compound  symmetry  case  method  remark  result  measured
triclinic Fe5Ti3O12  P1  -  r2SCAN+U shifted to the HSE06 gap  -  refractive index at long wavelengths 2.39; electronic permittivity 5.73; refractive index at 589 nm 2.61; birefringence at long wavelengths 0.137; birefringence at 589 nm 0.162; onset of direct absorption at 1 per μm 1.69 eV  -
monoclinic Rb3MnSc2S6  C2/m  -  DFT-r2SCAN  -  electron effective mass 20.00 m_e  -
monoclinic SrNpN3  C2/m  -  r2SCAN+SOC  -  r2SCAN gap with the coupling 0.21 eV  -
LaMg3Cu8  R3m  -  DFT-r2SCAN  -  resistivity times mean free path along worst axis 19.8 ×10⁻¹⁶ Ω m²  -
orthorhombic Ca8Zn2In  Imm2  -  DFT-r2SCAN  -  log moment slope with log volume 1.06; hydrostatic bulk modulus 24.4 GPa  -
tetragonal Cs4RbNp3O12  I4/mmm  -  r2SCAN+U  -  field gradient Vzz (Cs) 10.2 ×10²¹ V/m²; field gradient's asymmetry (Cs) 0.09; quadrupole coupling size (Cs) 0.848 MHz; highest NQR line (Cs) 0.182 MHz; field gradient Vzz (Rb) -0.30 ×10²¹ V/m²; field gradient's asymmetry (Rb) 0.00  -
monoclinic TlHgVO5  C2/c  -  r2SCAN shifted to the HSE06 gap  -  refractive index at long wavelengths 2.18; electronic permittivity 4.74; refractive index at 589 nm 2.28; birefringence at long wavelengths 0.217; birefringence at 589 nm 0.237; onset of direct absorption at 1 per μm 2.92 eV  -
tetragonal Mn2PaO6  I4/mmm  -  r2SCAN+U  -  largest spin moment within a sphere 2.96 μB  -
cubic La2Np2O7  Fd-3m  -  DFT-r2SCAN  -  energy above hull 28 meV/atom; cohesive energy 6.97 eV/atom; density 8.21 g/cm³; formation energy with spin-orbit coupling -3.661 eV/atom  -
tetragonal GdZnSbO  P4/nmm  -  DFT-r2SCAN  -  magnetic moment 0.00 μB/atom  -
triclinic Ca4Ti4GeSi3O20  P1  -  DFT-r2SCAN  -  electrons per atom (filled shells, Si 3p) 0.9; band centre from the valence band top (filled shells, Si 3p) -4.03 eV; electrons per atom (filled shells, O 2p) 5.1; band centre from the valence band top (filled shells, O 2p) -2.26 eV  -
trigonal Co2IrSb6  P-31m  -  DFT-r2SCAN  -  absorption of a small sphere in water (400 to 700 nm) 8.0 μm²/μm³; absorption of a small sphere in water (700 to 1350 nm) 5.0 μm²/μm³  -
alpha-zirconium tungstate  -  -  DFT-r2SCAN  -  bulk modulus 100 GPa  bulk modulus = 104.3 GPa (0 K, resonant ultrasound)
trigonal CoCuSb2  P-3m1  121Sb Mössbauer resonance  DFT-r2SCAN  -  isomer shift against InSb (Sb) 0.31 mm/s; quadrupole coupling (Sb) -4.77 mm/s; field gradient Vzz (Sb) 10.9 ×10²¹ V/m²; field gradient's asymmetry (Sb) 0.00  -
orthorhombic Ca2GeS3  Immm  -  r2SCAN shifted to the HSE06 gap  -  calculated onset above band gap 0.16 eV; onset of direct absorption at 10 per μm 2.35 eV; direct absorption at 589 nm 0.00 per μm; efficiency of an ideal solar cell 0.5 μm thick by direct absorption 14.5 %  -
tetragonal La4BiSe3  I4/mmm  -  r2SCAN+rVV10  -  volume 30.3 Å³/atom  -
monoclinic TaNb2Se4S2  Cm  -  r2SCAN+rVV10  -  elastic constant (C46) 0.8 GPa  -
monoclinic Ba5ReN5  C2/m  -  r2SCAN+rVV10  -  field gradient Vzz (Re) -4.25 ×10²¹ V/m²; field gradient's asymmetry (Re) 0.63; quadrupole coupling size (Re) 199 MHz; highest NQR line (Re) 56.1 MHz  -
monoclinic Ca3Pu2TaN6  C2/m  -  DFT-r2SCAN  -  electrons per atom (filled shells, Pu 6d) 1.6; band centre from the Fermi level (filled shells, Pu 6d) -3.94 eV; electrons per atom (filled shells, Pu 5f) 5.1; band centre from the Fermi level (filled shells, Pu 5f) -1.48 eV; electrons per atom (filled shells, Ta 5d) 2.7; band centre from the Fermi level (filled shells, Ta 5d) -4.24 eV  -
trigonal TiVP2  P-3m1  -  DFT-r2SCAN  -  bulk modulus 126 GPa  -
monoclinic LiCuZrS3  P21/m  -  DFT-r2SCAN  -  energy above hull 72 meV/atom; cohesive energy 4.66 eV/atom; density 4.11 g/cm³  -
rhombohedral CsLiGa2H8  R-3  -  DFT-r2SCAN  -  mean Bader basin volume (Cs) 39.0 Å³; mean Bader basin volume (Li) 4.0 Å³; mean Bader basin volume (Ga) 16.7 Å³; mean Bader basin volume (H) 13.2 Å³  -
orthorhombic Ba2HfAs3  Cmcm  -  r2SCAN+rVV10  -  field gradient Vzz (Ba) 8.84 ×10²¹ V/m²; field gradient's asymmetry (Ba) 0.31; quadrupole coupling size (Ba) 50.4 MHz; highest NQR line (Ba) 25.6 MHz; field gradient Vzz (Hf) -9.67 ×10²¹ V/m²; field gradient's asymmetry (Hf) 0.49  -
RbTlCdBr6  P312  -  r2SCAN+rVV10  -  volume 36.0 Å³/atom  -
La2Ni4CuAs3  P-4m2  -  DFT-r2SCAN  metallic, and in good metals electrons carry most of the heat  bulk over shear modulus 2.40; longitudinal sound speed 4.96 km/s; transverse sound speed 2.57 km/s; mean sound speed 2.88 km/s; Debye temperature 336 K; minimum lattice thermal conductivity 0.86 W/(m K)  -
TmRuGa3  Pm-3m  -  DFT-r2SCAN  -  electrons per atom (filled shells, Tm 5d) 2.3; band centre from the Fermi level (filled shells, Tm 5d) -2.85 eV; electrons per atom (filled shells, Ru 4d) 7.4; band centre from the Fermi level (filled shells, Ru 4d) -2.17 eV; electrons per atom (filled shells, Ga 4s) 1.0; band centre from the Fermi level (filled shells, Ga 4s) -6.75 eV  -
ZrNiBi  Pmma  -  r2SCAN+rVV10  elastically unstable  density 8.99 g/cm³  -
cubic ZrIrPdAl  F-43m  -  DFT-r2SCAN  -  electrons per atom (filled shells, Zr 4d) 2.9; band centre from the Fermi level (filled shells, Zr 4d) -3.46 eV; electrons per atom (filled shells, Ir 5d) 8.0; band centre from the Fermi level (filled shells, Ir 5d) -3.25 eV; electrons per atom (filled shells, Pd 4d) 9.2; band centre from the Fermi level (filled shells, Pd 4d) -3.98 eV  -
cubic Ba2MgRuO6  Fm-3m  -  DFT-r2SCAN  -  permittivity at 633 nm (ε1) 9.6; permittivity at 633 nm (ε2) 7.5  -
monoclinic Pd2Au2In  C2/m  -  DFT-r2SCAN  -  field gradient Vzz (In) 0.95 ×10²¹ V/m²; field gradient's asymmetry (In) 0.55; quadrupole coupling size (In) 17.7 MHz; highest NQR line (In) 2.87 MHz  -
monoclinic GaAl7N8  Cm  -  DFT-r2SCAN  -  field gradient Vzz (Ga) 1.02 ×10²¹ V/m²; field gradient's asymmetry (Ga) 0.04; quadrupole coupling size (Ga) 4.20 MHz; highest NQR line (Ga) 2.10 MHz  -
tetragonal HfZrCo2Ir2Zn2  P-4m2  -  DFT-r2SCAN  -  electrons per atom (filled shells, Ir 5d) 8.2; band centre from the Fermi level (filled shells, Ir 5d) -2.85 eV; electrons per atom (filled shells, Zn 3d) 9.9; band centre from the Fermi level (filled shells, Zn 3d) -6.96 eV  -